Q: What does PET-OMat-S (machine-learned potential) give for Ni₃AgCu₂In₂ (Pmm2, orthorhombic)?
A: The shear modulus (VRH average) is 38.90 GPa and the VRH Young's modulus is 105.6 GPa.

Task: estimate the PBE result for GeC₇ (P4̄3m, cubic) (-0.5% biaxial strain in the (001) plane).
Answer: effective mass of electrons 0.43 mₑ

Task: estimate the r2SCAN result for Co₄Hf₄Si₇ (I4/mmm, tetragonal).
Answer: density of states within about 0.4 eV of the Fermi energy 0.400 states/eV per atom

Q: What does GFN1-xTB (tight binding) give for InGaPAs (R3m, rhombohedral) (+1.5% biaxial strain in the (0001) plane)?
A: The mean atomic volume is 24.9 Å3/atom.

Q: What does PBEsol give for Ag₂Mg₂CO (R3m, rhombohedral) (-0.8% biaxial strain in the (0001) plane)?
A: The lattice constant a is 3.186 Å, the c is 30.14 Å, the mass density is 5.497 g/cm3, the average nearest-neighbor distance is 2.215 Å, the minimum first-shell coordination distance d_min of Mg is 1.902 Å and the first-shell Mg bond distance (max.) is 2.252 Å.

Task: estimate the r2SCAN+rVV10 result for PtCoGeSi (Pmc21).
Answer: computed energy gap 0.00 eV

Q: What does PBE+U give for Cr₂Mn₂Sb₂O₉ (P3̄c1, trigonal)?
A: The mean atomic volume is 11.9 Å3/atom.

Q: What does PBE give for MnPtTe₂ (P3̄m1, trigonal)?
A: The mass density is 9.411 g/cm3, the average nearest-neighbor distance is 2.832 Å, the lattice constant a is 4.268 Å, the c is 5.651 Å and the ⟨d⟩ from the Mn site to its 8 NNs is 2.835 Å.

Task: estimate the LDA result for MgSnO₂ (P4mm, tetragonal) (at 2 GPa).
Answer: effective mass of electrons 0.47 mₑ

Task: estimate the PET-MAD-S 1.6 (machine-learned potential) result for monoclinic hafnium oxide (P2₁/c, monoclinic) (-3% uniaxial strain along [001]).
Answer: mean atomic volume 11.4 Å3/atom
Measurements on unstrained HfO2 (P21/c) find a volume of 11.53 Å³/atom (diffraction).

Task: estimate the revPBE result for Sn₄Ge₃Si₅ (Cm, monoclinic) (+2% biaxial strain in the (010) plane, other dimensions held).
Answer: computed energy gap 0.00 eV

Task: estimate the PBE+U result for BaSr₃VO₆ (R3̄c, rhombohedral).
Answer: mean atomic volume 15.7 Å3/atom